DFT results

| Formula | Symmetry | Case | Functional | Remark | Highest optical phonon frequency at Γ [cm-1] | expt. |
|---|---|---|---|---|---|---|
| Al2HfMn3 | P4/mmm | - | r2SCAN meta-GGA | without LO-TO splitting | 292 | - |
| C2CaRu2 | Fddd | - | GGA-PBEsol | without LO-TO splitting | 844 | - |
| Nb2Sb3Ta | Imm2 | - | SevenNet-l3i5+D3(BJ) (machine-learned potential) | without LO-TO splitting | 230 | - |
| AgCu2PS4 | Pmn2_1 | +1.6% biaxial strain parallel to (001), zero out-of-plane strain | r2SCAN meta-GGA | without LO-TO splitting | 485 | - |
| zinc-blende InN | - | biaxial ε_∥ = -4.5%, (110) plane | vdW-DF3-opt1 | without LO-TO splitting | 490 | InN (F-43m): highest zone-centre phonon 457 cm⁻¹ (film, Raman scattering) |
| PdV2 | P4/nmm | pressurized to 2 GPa | r2SCAN meta-GGA | without LO-TO splitting | 338 | - |
| BaSrTa2O6 | P4/mmm | - | vdW-DF2 | without LO-TO splitting | 597 | - |
| Pb2HgSn3Se6 | C2/m | - | GGA-PBEsol | without LO-TO splitting | 152 | - |
| GeNi4Y | Cmmm | - | PET-OMat-S (machine-learned potential) | without LO-TO splitting | 306 | - |
| Rb2ZrClI3Br2 | Cm | +1% uniaxial strain along [001] | r2SCAN meta-GGA | without LO-TO splitting | 297 | - |
| AlSnTe3 | P-31m | - | rVV10 | without LO-TO splitting | 250 | - |
| FeGa12Ru3 | Amm2 | +3.6% biaxial strain parallel to (001), zero out-of-plane strain | r2SCAN meta-GGA | without LO-TO splitting | 313 | - |
| Ag4Al2CuZn | Cmmm | - | r2SCAN meta-GGA | without LO-TO splitting | 251 | - |
| Mg5O6Zn | P-3m1 | biaxial ε_∥ = +2.25%, (0001) plane | GGA-PBEsol | without LO-TO splitting | 647 | - |
| BaF4Pb | P4/mmm | - | SevenNet-l3i5 (machine-learned potential) | without LO-TO splitting | 313 | - |
| CGaHfW | P-3m1 | - | GGA-PBEsol | without LO-TO splitting | 633 | - |
| AlBaGaSe4 | Ama2 | under uniaxial strain of -3% in the [001] direction | r2SCAN meta-GGA | without LO-TO splitting | 402 | - |
| RbCsTl2BrCl3 | Pm | - | PET-OMAD-S (machine-learned potential) | without LO-TO splitting | 138 | - |
| BeZn5S4Te2 | P3m1 | - | GGA-PBEsol | without LO-TO splitting | 503 | - |
| CsZn2BO3Cl2 | R32 | - | HSE06 hybrid DFT | without LO-TO splitting | 1271 | - |
| Cr4Ga | I4/m | - | MACE-MPA-0 (machine-learned potential) | without LO-TO splitting | 253 | - |
| chalcopyrite MgP2Sn | - | +3.6% axial strain along [110] at fixed cross-section | r2SCAN meta-GGA | without LO-TO splitting | 345 | - |
| IrTa2 | I4/mmm | - | optPBE-vdW | without LO-TO splitting | 182 | - |
| CuHg5 | P4/mmm | - | HSE06 hybrid DFT | without LO-TO splitting | 118 | - |